[PET-MAD-S 1.6 (machine-learned potential)] LuScSe2 (space group R-3m, No. 166): arithmetic mean of the Voigt and Reuss shear moduli = 40.21 GPa, Young's modulus (Voigt–Reuss–Hill average) = 104.3 GPa, second-order elastic constant C11 = 137.3 GPa, second-order elastic constant C12 = 47.38 GPa, second-order elastic constant C13 = 71.70 GPa, second-order elastic constant C33 = 114.4 GPa
[EV93] FeZnAl (space group Fmm2, No. 42): D(E) averaged from about 0.4 eV below to about 0.4 eV above E_F = 0.759 states/eV per atom, electron spin polarization in an energy window around E_F = -35.15 %, highest spin moment of any atom = 1.521 μB
[DFT (PBEsol)] MgAl2O4 (space group Cmcm, No. 63), under uniaxial strain of +0.75% in the [100] direction (remark: without LO-TO splitting): ω_max(Γ) = 786 1/cm [measured: unstrained MgAl2O4 (cubic spinel, Fd-3m): highest zone-centre phonon 768 cm⁻¹ (single crystal, confocal Raman)]
[DFT (PBEsol)] GeSi10C (space group P3m1, No. 156), -2% (0001) biaxial strain: strain energy per atom = 9.679 meV per atom, average in-plane stress (tensile positive) = -4.341 GPa
[rVV10] Sn2PtS3Se3 (space group P3m1, No. 156) (remark: without LO-TO splitting): ω_max(Γ) = 301 1/cm
[DD-RSH-CAM] MgYNO (space group Pmc21): computed E_g^dir = 3.208 eV
[DFT (PBEsol)] RbMgSbI6 (space group P312, No. 149): minimum optical phonon frequency ω_min at the Γ point (imaginary modes negative) = 21.21 1/cm, average high-frequency dielectric constant = 4.373, n_∞ (orientational average) = 2.091, birefringence (n_e − n_o) = -0.319
[TASK] AgAlSnS4 (space group I-4, No. 82), -0.8% (001) biaxial strain: computed E_g^dir = 2.831 eV